Relaxed structures from a DFT study of interstitial W in Nb2O5 (C2/c)

They can include metastable forms and reference structures, such as a clean host or a free molecule. Learned potentials proposed many of the starting structures, and made any amorphous part.

A periodic cell (Nb48O120W, charge +6), relaxed in r2SCAN with forces of up to 0.15 eV/Å left:
169
Lattice="-12.7944 0 -0.0595 -3.5454 7.3394 -10.813 -3.5454 -7.3394 -10.813" pbc="T T T"
O -7.429 0.527 -20.314
Nb -18.367 0.895 -20.167
O -10.236 -0.393 -19.615
O -12.751 0.276 -19.184
O -15.658 -0.255 -18.828
O -11.752 -2.087 -18.264
O -18.171 0.377 -18.269
Nb -16.269 1.357 -17.673
Nb -9.93 -1.231 -17.553
O -8.162 -0.46 -17.584
Nb -12.711 1.239 -17.642
O -14.513 2.023 -17.64
Nb -6.415 -1.257 -17.534
O -17.377 -2.082 -16.954
O -10.966 0.337 -16.952
O -17.337 2.823 -16.967
O -13.514 -0.277 -16.503
O -7.15 -2.775 -16.45
O -7.076 2.155 -16.446
O -16.274 0.338 -16.104
O -9.915 2.698 -16.088
O -9.929 -2.173 -15.999
O -12.48 -2.795 -15.569
O -12.427 2.065 -15.592
O -6.066 -0.381 -15.541
Nb -16.982 -1.104 -15.024
Nb -13.435 3.618 -14.97
O -8.954 -4.488 -14.903
Nb -7.236 -3.758 -14.907
Nb -10.752 -3.683 -14.867
O -15.278 -1.999 -14.908
Nb -13.513 -1.214 -14.948
O -8.86 0.44 -14.886
Nb -10.645 1.171 -14.896
Nb -7.089 1.189 -14.901
O -15.222 2.867 -14.909
Nb -16.978 3.597 -14.874
O -11.656 4.527 -14.268
O -5.224 -2.822 -14.186
O -11.693 -0.382 -14.233
O -5.269 2.078 -14.22
O -14.273 -4.633 -13.799
O -7.784 -2.193 -13.751
O -14.196 0.315 -13.791
O -14.2 5.169 -13.842
O -7.781 2.727 -13.741
O -17.083 -5.167 -13.356
O -17.046 -0.277 -13.407
O -10.636 2.165 -13.373
O -17.024 4.605 -13.359
O -10.707 -2.746 -13.311
O -13.243 -2.084 -12.892
O -13.148 2.843 -12.895
O -6.751 -4.508 -12.808
O -6.777 0.345 -12.835
O -6.76 5.273 -12.826
W -5.117 -3.573 -12.503
Nb -14.108 -3.672 -12.306
Nb -14.181 1.336 -12.272
Nb -11.327 3.753 -12.253
Nb -14.198 6.097 -12.289
Nb -11.388 -6.147 -12.229
O -9.612 -5.346 -12.172
Nb -7.843 -1.155 -12.231
Nb -11.417 -1.138 -12.216
O -9.616 -0.464 -12.204
Nb -4.961 1.276 -12.18
O -15.985 2.012 -12.248
Nb -7.765 3.707 -12.207
O -9.553 4.454 -12.209
Nb -4.946 6.151 -12.151
Nb -7.876 -6.142 -12.091
O -16.106 -3.08 -12.092
O -12.488 -4.54 -11.552
O -5.924 -2.16 -11.624
O -12.397 0.401 -11.575
O -12.368 5.262 -11.57
O -5.984 2.804 -11.513
O -8.473 -2.717 -11.058
O -14.91 -0.228 -11.104
O -14.901 4.581 -11.105
O -8.513 2.171 -11.038
O -8.51 7.028 -11.021
O -14.993 -5.132 -10.883
O -11.392 -7.074 -10.669
O -4.963 -4.491 -10.687
O -11.575 -2.159 -10.676
O -4.926 0.254 -10.652
O -11.331 2.774 -10.673
O -4.962 5.188 -10.605
O -7.471 -5.252 -10.155
O -7.479 -0.37 -10.184
O -13.878 2.092 -10.18
O -13.889 6.889 -10.22
O -14.24 -2.822 -10.123
O -7.476 4.519 -10.135
Nb -3.349 -3.777 -9.924
Nb -5.762 -6.239 -9.494
O -10.318 -4.393 -9.502
Nb -12.073 -3.704 -9.515
Nb -8.496 -3.668 -9.502
O -3.877 -1.969 -9.468
Nb -5.783 -1.141 -9.468
Nb -14.792 -0.945 -9.461
O -10.283 0.45 -9.511
Nb -8.521 1.24 -9.482
Nb -12.005 1.307 -9.544
O -3.882 2.902 -9.454
Nb -14.897 3.636 -9.545
Nb -5.659 3.622 -9.462
O -10.272 5.281 -9.483
Nb -12.037 6.019 -9.5
Nb -8.508 5.999 -9.455
O -6.679 -2.784 -8.87
O -13.066 -0.318 -8.857
O -13.101 4.528 -8.855
O -13.148 -5.259 -8.845
O -6.7 2.072 -8.822
O -9.214 -2.154 -8.38
O -2.895 -4.565 -8.283
O -2.931 0.343 -8.285
O -9.247 2.736 -8.342
O -2.814 5.211 -8.321
O -5.648 -5.129 -8.038
O -12.136 -2.712 -7.99
O -12.065 2.18 -7.953
O -5.666 -0.276 -7.908
O -5.683 4.589 -7.91
O -8.168 -4.532 -7.487
O -8.184 0.361 -7.457
O -14.603 2.818 -7.462
O -14.618 -2.046 -7.435
Nb -6.4 -3.655 -6.799
O -4.576 -2.911 -6.803
Nb -12.777 -1.18 -6.755
Nb -9.211 -1.188 -6.82
O -10.993 -0.468 -6.787
Nb -6.436 1.305 -6.754
Nb -12.808 3.707 -6.781
Nb -9.262 3.714 -6.788
O -11.03 4.457 -6.802
Nb -2.853 1.332 -6.702
O -4.624 2.014 -6.734
Nb -2.801 -3.473 -6.514
O -7.393 -2.096 -6.144
O -13.818 0.37 -6.128
O -7.45 2.823 -6.12
O -9.913 -2.756 -5.698
O -3.533 -0.271 -5.582
O -9.957 2.158 -5.649
O -12.781 -2.18 -5.24
O -6.403 0.287 -5.239
O -12.815 2.73 -5.241
O -8.909 -0.388 -4.781
O -2.52 -2.803 -4.683
O -2.55 2.101 -4.688
O -5.303 -1.993 -4.066
Nb -7.075 -1.274 -4.118
O -11.735 0.431 -4.097
Nb -9.924 1.128 -4.143
Nb -13.487 1.16 -4.115
Nb -3.555 -1.172 -4.003
O -1.728 -0.356 -3.383
O -8.197 2.084 -3.424
O -4.274 0.336 -2.902
O -7.108 -0.282 -2.559
O -9.648 0.352 -2.073
O -12.416 -0.463 -1.412
O -2.428 0.397 -0.697

A periodic cell (Nb48O120W, charge +1, atomic moments summing to 0.9 μB), relaxed in r2SCAN with forces of up to 0.11 eV/Å left:
169
Lattice="-12.7944 0 -0.0595 -3.5454 7.3394 -10.813 -3.5454 -7.3394 -10.813" pbc="T T T"
O -17.434 -0.371 -20.976
O -7.48 0.447 -20.292
O -10.296 -0.344 -19.633
W -14.64 1.321 -19.535
O -12.844 0.336 -19.258
O -15.628 -0.335 -18.769
O -11.787 -2.06 -18.27
O -18.215 0.344 -18.262
Nb -9.977 -1.169 -17.601
Nb -6.42 -1.242 -17.567
O -8.183 -0.471 -17.598
Nb -16.519 1.227 -17.562
O -14.645 2.048 -17.571
Nb -12.771 1.349 -17.543
O -17.376 -2.1 -16.965
O -10.963 0.376 -16.939
O -17.395 2.84 -16.936
O -13.509 -0.264 -16.479
O -7.117 -2.747 -16.417
O -7.096 2.167 -16.438
O -9.952 -2.16 -16.06
O -16.315 0.249 -16.031
O -9.931 2.738 -16.025
O -12.471 -2.8 -15.57
O -6.069 -0.365 -15.537
O -12.46 2.101 -15.545
O -8.883 -4.434 -14.876
Nb -10.659 -3.682 -14.908
Nb -7.092 -3.725 -14.864
O -15.265 -2.01 -14.906
Nb -17.052 -1.276 -14.91
Nb -13.496 -1.251 -14.939
O -8.868 0.454 -14.895
Nb -10.648 1.169 -14.896
Nb -7.081 1.185 -14.903
O -15.28 2.908 -14.924
Nb -13.505 3.643 -14.909
Nb -17.06 3.652 -14.913
O -11.687 -0.357 -14.263
O -5.291 -2.818 -14.213
O -5.284 2.087 -14.22
O -11.689 4.54 -14.236
O -14.203 0.286 -13.767
O -14.199 -4.61 -13.748
O -7.798 -2.146 -13.744
O -7.814 2.73 -13.742
O -14.217 5.174 -13.747
O -17.065 -5.178 -13.381
O -10.65 -2.711 -13.371
O -17.057 -0.288 -13.374
O -17.06 4.61 -13.364
O -10.655 2.152 -13.347
O -13.171 -2.074 -12.871
O -6.77 0.387 -12.851
O -13.183 2.814 -12.867
O -6.79 -4.514 -12.836
O -6.79 5.256 -12.837
Nb -11.382 -6.033 -12.263
Nb -7.802 -6.071 -12.188
O -9.606 -5.339 -12.178
Nb -14.199 -3.603 -12.22
Nb -4.977 -3.616 -12.163
O -15.986 -2.889 -12.233
Nb -11.362 -1.163 -12.208
Nb -7.797 -1.145 -12.22
O -9.58 -0.42 -12.233
Nb -14.194 1.256 -12.225
Nb -4.965 1.288 -12.193
O -15.978 2.002 -12.235
Nb -11.366 3.677 -12.217
Nb -7.808 3.701 -12.202
O -9.596 4.429 -12.197
Nb -14.23 6.162 -12.213
Nb -4.999 6.158 -12.158
O -12.381 -4.513 -11.559
O -5.996 -2.07 -11.521
O -12.397 0.372 -11.55
O -6.005 2.811 -11.531
O -12.387 5.267 -11.538
O -14.923 -5.176 -11.076
O -8.529 -2.687 -11.082
O -14.921 -0.277 -11.067
O -8.524 2.166 -11.032
O -14.905 4.607 -11.043
O -8.53 7.058 -11.048
O -11.294 -2.135 -10.675
O -11.38 2.733 -10.659
O -4.964 -4.603 -10.628
O -4.957 0.307 -10.64
O -4.98 5.175 -10.625
O -11.346 -6.95 -10.544
O -7.474 -5.223 -10.155
O -13.9 -2.805 -10.18
O -7.488 -0.352 -10.151
O -13.899 2.07 -10.167
O -7.502 4.525 -10.151
Nb -12.141 5.937 -9.579
Nb -14.956 -6.161 -9.549
Nb -5.713 -6.135 -9.465
O -10.142 -4.439 -9.477
Nb -12.062 -3.636 -9.519
Nb -8.375 -3.584 -9.514
O -3.894 -1.979 -9.469
Nb -14.898 -1.259 -9.528
Nb -5.648 -1.201 -9.491
O -10.302 0.461 -9.502
Nb -12.09 1.178 -9.496
Nb -8.516 1.182 -9.495
O -3.932 2.874 -9.488
Nb -14.956 3.584 -9.526
Nb -5.717 3.628 -9.475
O -10.323 5.345 -9.521
Nb -8.518 6.071 -9.51
O -13.084 -5.352 -8.87
O -13.102 -0.371 -8.855
O -6.654 -2.781 -8.813
O -6.722 2.083 -8.82
O -13.115 4.475 -8.843
O -2.771 -4.608 -8.312
O -9.215 -2.122 -8.341
O -2.834 0.289 -8.31
O -9.24 2.73 -8.334
O -2.842 5.145 -8.309
O -12.092 2.147 -7.954
O -5.684 -5.161 -7.922
O -12.078 -2.742 -7.926
O -5.677 -0.26 -7.933
O -5.71 4.61 -7.943
O -14.603 -2.07 -7.473
O -14.614 2.804 -7.479
O -8.194 -4.491 -7.418
O -8.203 0.375 -7.439
Nb -2.834 -3.607 -6.772
O -4.61 -2.889 -6.768
Nb -12.795 -1.185 -6.798
Nb -9.227 -1.164 -6.785
O -11.014 -0.446 -6.801
Nb -6.407 1.273 -6.761
Nb -2.835 1.253 -6.765
O -4.619 1.99 -6.766
Nb -12.812 3.689 -6.781
Nb -9.239 3.714 -6.801
O -11.028 4.422 -6.8
Nb -6.398 -3.619 -6.744
O -13.826 0.361 -6.156
O -7.422 -2.072 -6.11
O -7.433 2.818 -6.126
O -9.948 -2.711 -5.632
O -3.56 -0.282 -5.609
O -9.954 2.168 -5.63
O -12.796 -2.145 -5.244
O -6.406 0.294 -5.221
O -12.789 2.716 -5.247
O -2.532 -2.802 -4.722
O -8.919 -0.348 -4.733
O -2.522 2.082 -4.715
O -5.342 -1.981 -4.064
Nb -7.125 -1.255 -4.064
Nb -3.553 -1.261 -4.071
O -11.733 0.446 -4.097
Nb -13.525 1.173 -4.097
Nb -9.964 1.19 -4.096
O -1.751 -0.371 -3.398
O -8.131 2.086 -3.403
O -4.263 0.302 -2.919
O -7.12 -0.295 -2.497
O -9.638 0.356 -2.03
O -12.456 -0.451 -1.407
O -2.469 0.37 -0.708

A periodic cell (Nb48O120W, charge +3, atomic moments summing to 0.9 μB), relaxed in r2SCAN with forces of up to 0.15 eV/Å left:
169
Lattice="-12.7944 0 -0.0595 -3.5454 7.3394 -10.813 -3.5454 -7.3394 -10.813" pbc="T T T"
O -17.423 -0.377 -20.994
O -7.459 0.45 -20.277
O -10.295 -0.347 -19.629
O -12.839 0.408 -19.25
O -15.573 -0.257 -18.893
O -11.796 -2.044 -18.274
O -18.155 0.303 -18.262
O -14.635 1.905 -17.778
Nb -9.928 -1.211 -17.645
O -8.16 -0.469 -17.595
Nb -6.412 -1.296 -17.538
Nb -16.561 1.18 -17.513
Nb -12.663 1.302 -17.505
O -10.962 0.372 -16.968
O -17.362 -2.109 -16.947
O -17.362 2.799 -16.931
O -13.515 -0.27 -16.485
O -7.11 -2.768 -16.399
O -7.07 2.155 -16.443
O -9.936 -2.148 -16.068
O -16.303 0.257 -16.003
O -9.928 2.729 -16.018
O -12.475 -2.804 -15.581
O -12.463 2.087 -15.569
O -6.044 -0.377 -15.53
O -15.268 2.896 -14.953
O -8.901 -4.452 -14.883
Nb -10.665 -3.651 -14.938
O -15.272 -2.009 -14.915
Nb -17.076 -1.326 -14.876
Nb -13.505 -1.257 -14.94
O -8.853 0.439 -14.9
Nb -10.618 1.166 -14.883
Nb -7.063 1.182 -14.904
Nb -17.042 3.662 -14.895
Nb -13.5 3.655 -14.9
Nb -7.119 -3.764 -14.839
O -11.681 -0.354 -14.282
O -5.289 -2.852 -14.194
O -5.276 2.087 -14.215
O -11.681 4.528 -14.238
O -14.188 -4.622 -13.76
O -14.197 0.286 -13.775
O -7.813 2.723 -13.755
O -7.787 -2.16 -13.743
O -14.22 5.16 -13.737
O -17.071 -5.207 -13.353
O -10.656 -2.715 -13.384
O -17.055 -0.299 -13.367
O -10.63 2.135 -13.331
O -17.04 4.602 -13.343
O -13.168 -2.076 -12.889
O -6.761 0.385 -12.853
O -13.168 2.811 -12.868
O -6.793 -4.532 -12.827
O -6.784 5.24 -12.829
Nb -11.388 -6 -12.366
Nb -7.801 -6.095 -12.174
O -9.614 -5.358 -12.176
Nb -14.195 -3.607 -12.237
O -15.986 -2.908 -12.243
Nb -11.356 -1.145 -12.233
Nb -7.78 -1.146 -12.225
O -9.568 -0.429 -12.244
Nb -14.185 1.252 -12.232
Nb -4.948 1.294 -12.206
O -15.968 2.014 -12.24
Nb -11.355 3.664 -12.224
Nb -7.815 3.683 -12.21
O -9.594 4.43 -12.198
Nb -14.244 6.175 -12.213
Nb -4.975 -3.634 -12.145
Nb -5.012 6.147 -12.143
O -12.37 -4.515 -11.571
O -12.389 0.383 -11.557
O -5.988 -2.081 -11.517
O -6 2.814 -11.521
O -12.359 5.294 -11.542
O -14.91 -5.179 -11.08
O -8.513 -2.709 -11.092
O -14.92 -0.274 -11.072
O -8.518 2.157 -11.038
O -14.883 4.606 -11.023
O -8.534 7.064 -11.019
O -11.292 -2.112 -10.692
O -11.337 -6.904 -10.553
O -4.954 -4.612 -10.603
O -4.944 0.316 -10.642
O -11.384 2.754 -10.646
O -4.983 5.171 -10.606
O -13.895 -2.8 -10.199
O -7.484 -0.365 -10.152
O -13.895 2.069 -10.161
O -7.513 4.526 -10.151
O -7.473 -5.221 -10.141
Nb -14.935 -6.158 -9.555
Nb -12.168 5.867 -9.603
Nb -5.692 -6.134 -9.454
O -10.132 -4.414 -9.49
Nb -12.067 -3.581 -9.548
Nb -8.312 -3.557 -9.514
O -3.885 -1.99 -9.469
Nb -14.898 -1.249 -9.532
Nb -5.623 -1.174 -9.5
O -10.303 0.456 -9.509
Nb -12.087 1.177 -9.491
Nb -8.518 1.169 -9.5
O -3.94 2.851 -9.487
Nb -14.965 3.564 -9.523
Nb -5.714 3.596 -9.495
O -10.329 5.378 -9.509
Nb -8.501 6.051 -9.498
W -11.081 -5.979 -8.892
O -13.044 -5.345 -8.886
O -13.097 -0.378 -8.854
O -6.633 -2.781 -8.804
O -6.721 2.078 -8.825
O -13.116 4.47 -8.813
O -2.745 -4.636 -8.295
O -9.216 -2.15 -8.341
O -2.836 0.281 -8.306
O -9.236 2.731 -8.348
O -2.841 5.125 -8.295
O -5.686 -5.164 -7.912
O -12.069 -2.756 -7.925
O -5.669 -0.256 -7.931
O -12.09 2.138 -7.941
O -5.711 4.598 -7.945
O -14.589 -2.087 -7.472
O -14.612 2.796 -7.466
O -8.189 -4.494 -7.404
O -8.202 0.364 -7.445
Nb -2.832 -3.607 -6.77
O -4.595 -2.888 -6.77
Nb -12.796 -1.187 -6.791
Nb -9.225 -1.169 -6.791
O -11.009 -0.459 -6.802
Nb -2.836 1.24 -6.757
Nb -6.406 1.269 -6.754
O -4.619 1.984 -6.756
Nb -12.807 3.653 -6.751
Nb -9.248 3.709 -6.813
O -11.038 4.419 -6.809
Nb -6.385 -3.615 -6.73
O -7.414 -2.077 -6.114
O -13.828 0.352 -6.147
O -7.435 2.823 -6.139
O -9.941 -2.731 -5.639
O -3.559 -0.297 -5.598
O -9.957 2.163 -5.648
O -12.795 -2.155 -5.242
O -6.409 0.291 -5.214
O -12.783 2.704 -5.209
O -2.517 -2.824 -4.726
O -8.923 -0.359 -4.741
O -2.527 2.063 -4.696
O -5.343 -1.997 -4.068
Nb -7.121 -1.261 -4.066
Nb -3.552 -1.282 -4.067
O -11.747 0.422 -4.109
Nb -13.542 1.155 -4.075
Nb -9.994 1.171 -4.12
O -1.758 -0.393 -3.383
O -8.128 2.08 -3.423
O -4.266 0.276 -2.901
O -7.118 -0.309 -2.491
O -9.645 0.35 -2.052
O -12.464 -0.454 -1.403
O -2.47 0.363 -0.688

A periodic cell (Nb48O120W, charge +5, atomic moments summing to 1 μB), relaxed in r2SCAN:
169
Lattice="-12.7944 0 -0.0595 -3.5454 7.3394 -10.813 -3.5454 -7.3394 -10.813" pbc="T T T"
O -17.456 -0.374 -20.953
O -7.481 0.432 -20.251
O -10.277 -0.371 -19.627
O -12.797 0.285 -19.152
O -15.629 -0.28 -18.692
O -11.758 -2.103 -18.262
O -18.17 0.36 -18.254
Nb -9.945 -1.247 -17.624
O -8.185 -0.451 -17.57
Nb -16.38 1.272 -17.557
Nb -12.831 1.291 -17.635
O -14.594 2.019 -17.604
Nb -6.414 -1.177 -17.534
O -17.377 -2.065 -16.934
O -10.977 0.359 -16.938
O -17.398 2.818 -16.934
O -13.513 -0.277 -16.477
O -7.09 -2.745 -16.42
O -7.117 2.182 -16.381
O -9.953 -2.176 -16.061
O -16.369 0.301 -16.018
O -9.963 2.733 -16.016
O -12.469 -2.823 -15.582
O -12.488 2.075 -15.553
O -6.098 -0.36 -15.51
Nb -10.694 1.06 -15.072
Nb -13.514 -1.278 -14.965
O -8.869 -4.466 -14.916
Nb -10.641 -3.777 -14.946
Nb -7.058 -3.762 -14.905
O -15.298 -1.992 -14.928
Nb -17.076 -1.263 -14.891
Nb -7.092 1.201 -14.856
O -15.307 2.882 -14.896
Nb -17.106 3.64 -14.883
Nb -13.548 3.58 -14.893
O -8.913 0.464 -14.85
O -11.68 -0.406 -14.282
O -11.651 4.5 -14.252
O -5.31 -2.816 -14.202
O -5.315 2.072 -14.167
O -14.225 -4.639 -13.754
O -7.829 -2.175 -13.76
O -14.165 0.255 -13.738
O -14.168 5.153 -13.704
O -7.823 2.706 -13.642
O -17.043 -5.19 -13.378
O -10.578 -2.788 -13.366
O -17.085 -0.298 -13.336
O -10.589 2.078 -13.309
O -17.07 4.613 -13.348
O -13.237 -2.138 -12.862
O -13.143 2.805 -12.874
O -6.794 -4.525 -12.835
O -6.828 0.338 -12.782
O -6.786 5.293 -12.846
Nb -11.523 -1.491 -12.256
Nb -11.456 3.959 -12.346
Nb -11.381 -6.089 -12.17
Nb -7.823 -6.08 -12.189
O -9.601 -5.355 -12.195
Nb -14.283 -3.766 -12.163
Nb -4.971 -3.694 -12.179
O -16.003 -2.905 -12.205
Nb -7.705 -1.315 -12.199
O -9.629 -0.496 -12.192
Nb -14.196 1.254 -12.22
O -15.967 1.938 -12.211
Nb -7.738 3.793 -12.172
O -9.608 4.387 -12.164
Nb -14.245 6.206 -12.21
Nb -4.979 6.204 -12.169
Nb -4.99 1.235 -12.146
O -12.114 0.367 -11.607
Nb -10.118 1.283 -11.618
O -12.407 -4.546 -11.534
O -6.013 -2.085 -11.489
O -6.013 2.806 -11.505
O -12.393 5.322 -11.497
O -14.958 -5.23 -11.032
O -8.562 -2.7 -11.002
O -14.739 -0.293 -11.042
O -8.507 2.138 -10.982
O -14.898 4.625 -11.048
O -8.529 7.042 -11.04
O -11.309 2.686 -10.808
O -11.378 -7.042 -10.614
O -4.977 -4.621 -10.619
O -11.383 -2.213 -10.614
O -5.015 0.262 -10.6
O -4.98 5.183 -10.632
O -13.828 2.09 -10.167
O -7.505 -5.249 -10.139
O -13.889 -2.853 -10.143
O -7.503 4.511 -10.136
O -7.556 -0.291 -10.041
O -10.264 0.597 -9.62
Nb -14.954 -6.209 -9.451
O -10.299 -4.456 -9.469
Nb -8.528 -3.722 -9.473
O -3.876 -2.006 -9.453
Nb -14.878 -1.308 -9.508
O -3.882 2.903 -9.477
Nb -14.908 3.695 -9.488
Nb -5.647 3.655 -9.511
O -10.315 5.349 -9.479
Nb -8.534 6.077 -9.494
Nb -5.723 -6.154 -9.446
Nb -12.105 -3.778 -9.445
Nb -5.64 -1.293 -9.423
Nb -12.21 1.22 -9.403
Nb -12.082 6.12 -9.427
W -8.383 1.131 -9.223
O -13.132 -5.291 -8.816
O -6.714 -2.793 -8.817
O -13.065 -0.377 -8.818
O -6.698 2.066 -8.802
O -13.091 4.533 -8.829
O -9.208 2.692 -8.355
O -2.852 -4.62 -8.278
O -9.237 -2.161 -8.317
O -2.794 0.285 -8.341
O -2.836 5.178 -8.283
O -5.708 -5.173 -7.914
O -12.088 -2.764 -7.926
O -5.672 -0.277 -7.903
O -12.022 2.175 -7.906
O -5.665 4.59 -7.935
O -14.594 -2.076 -7.476
O -14.551 2.802 -7.48
O -8.22 -4.522 -7.436
O -8.191 0.371 -7.437
Nb -2.841 -3.622 -6.755
O -4.628 -2.898 -6.76
Nb -12.777 -1.232 -6.765
O -11.007 -0.45 -6.819
Nb -2.764 1.238 -6.792
Nb -6.297 1.293 -6.752
O -4.553 2.019 -6.766
Nb -9.247 3.713 -6.792
Nb -12.816 3.757 -6.759
O -11.004 4.446 -6.8
Nb -6.405 -3.633 -6.748
Nb -9.264 -1.254 -6.746
O -7.42 -2.073 -6.111
O -13.804 0.345 -6.15
O -7.401 2.797 -6.137
O -3.552 -0.283 -5.651
O -9.927 2.156 -5.653
O -9.973 -2.739 -5.616
O -12.788 2.73 -5.253
O -12.773 -2.174 -5.214
O -6.344 0.311 -5.202
O -2.521 -2.796 -4.701
O -8.903 -0.366 -4.749
O -2.499 2.061 -4.727
O -5.32 -1.991 -4.061
Nb -7.071 -1.207 -4.115
Nb -3.545 -1.226 -4.097
O -11.71 0.429 -4.104
Nb -13.481 1.163 -4.117
Nb -9.93 1.176 -4.114
O -1.735 -0.365 -3.397
O -8.136 2.073 -3.431
O -4.261 0.297 -2.928
O -7.127 -0.318 -2.522
O -9.634 0.361 -2.042
O -12.459 -0.399 -1.414
O -2.466 0.368 -0.698

A periodic cell (Nb20O50W, charge +4), relaxed in r2SCAN with forces of up to 0.44 eV/Å left:
71
Lattice="6.3972 -7.3394 0.0298 -7.8231 -2.4465 5.3619 -4.9713 -7.3394 -5.4214" pbc="T T T"
Nb -0.655 -13.373 -4.064
Nb -3.657 -11.054 -4.063
O -5.336 -6.89 -4.075
Nb -3.567 -6.163 -4.094
O -1.73 -15.012 -3.459
O -1.772 -10.231 -3.368
O 2.246 -11.942 -2.899
O -4.282 -9.521 -2.899
O -0.689 -7.614 -2.663
O -0.695 -12.528 -2.477
O -7.103 -10.083 -2.464
O -3.23 -11.885 -2.027
O 3.115 -9.348 -2.002
O -3.23 -6.999 -1.992
Nb -7.879 -8.36 -1.688
O 0.306 -5.475 -1.599
Nb -4.268 -13.426 -1.397
O -6.028 -12.656 -1.392
Nb 2.098 -10.917 -1.381
O 0.33 -10.219 -1.436
O -6.094 -7.799 -1.375
Nb -1.458 -10.958 -1.324
Nb -4.306 -8.569 -1.338
Nb -1.621 -6.122 -1.219
Nb 2.292 -6.051 -1.205
O -8.818 -11.823 -0.765
O -2.426 -14.29 -0.705
O -2.465 -9.408 -0.693
O 3.947 -6.953 -0.715
O -2.464 -4.515 -0.673
O -4.967 -5.142 -0.279
O -4.965 -14.966 -0.233
O -4.985 -10.045 -0.186
O 1.372 -7.619 -0.239
O 1.44 -2.712 -0.163
O -7.82 -14.315 0.193
O -1.355 -11.889 0.233
O -7.763 -9.342 0.224
O -1.431 -2.099 0.233
O -1.388 -7.055 0.285
O -10.316 -10.15 0.616
O -3.968 -12.582 0.66
O -3.926 -7.658 0.665
O 2.409 -5.255 0.687
O -3.964 -2.79 0.657
Nb -8.665 -11.287 1.2
O -6.794 -11.732 1.27
Nb -4.983 -11.096 1.33
O -0.417 -9.372 1.303
Nb 1.318 -8.608 1.289
O -6.609 -6.892 1.296
Nb -8.528 -6.042 1.27
Nb -4.828 -6.017 1.296
O -0.42 -4.46 1.261
Nb -2.203 -8.634 1.367
Nb -2.162 -3.6 1.351
W -7.579 -8.486 1.814
O -9.478 -7.809 1.925
O -3.236 -10.142 2.024
O -3.126 -5.228 2.012
O -5.829 -9.312 2.379
O 0.721 -7.079 2.489
O -5.704 -4.602 2.469
O -2.147 -7.628 2.909
O -8.565 -5.237 2.924
O -4.658 -2.075 3.346
O -4.667 -6.944 3.405
Nb -2.828 -11.022 4.014
O -1.091 -10.218 4.007
Nb -2.801 -6.079 3.99
Nb -5.708 -3.605 3.999
